Calculated properties

At the HSE06@PBE level, La<sub>3</sub>YAl<sub>4</sub>O<sub>12</sub> [Im-3m] (at a pressure of 6 GPa) shows a calculated smallest direct gap of 5.219 eV.
At the DFT (LDA) level, MgSnSeTe [P-6m2] (at a pressure of 0.5 GPa) shows a volume of 34 Å³ per atom.
According to DFT (PBEsol), Ti<sub>3</sub>C<sub>2</sub>Ge MAX phase (+0.75% (0001) biaxial strain) has a lowest optical phonon at the zone centre (negative if imaginary) of 85.30 cm⁻¹.
At the RPBE level, Ag<sub>3</sub>Cu<sub>3</sub>Sn<sub>2</sub> [Pmm2] (remark: doubtful: it includes the strain energy of another functional's geometry) shows a formation energy of 0.2 eV per atom.
At the DFT (PBEsol) level, Fe<sub>3</sub>NiO<sub>4</sub> [Pmmm] (-2% (001) biaxial strain) shows a longest distance from O to its first shell of neighbours of 2.154 Å and a strain normal to the (001) plane of 3.077 %.
At the PBE+U level, CdCoV<sub>2</sub>O<sub>7</sub> [Ima2] shows a largest spin moment on one atom of 2.730 μB.
At the SevenNet-l3i5 (machine-learned potential) level, SiZrO4 [I-4m2] (remark: without LO-TO splitting) shows a highest zone-center phonon frequency of 760 cm⁻¹. Experiment gives SiZrO4 (zircon, tetragonal, I41/amd) a highest zone-centre phonon of 1008 cm⁻¹ (Raman spectroscopy).
At the hybrid DFT (HSE06) level, ordered Sn<sub>0.125</sub>Si<sub>0.875</sub> [Pm] shows a calculated smallest direct gap of 0.631 eV.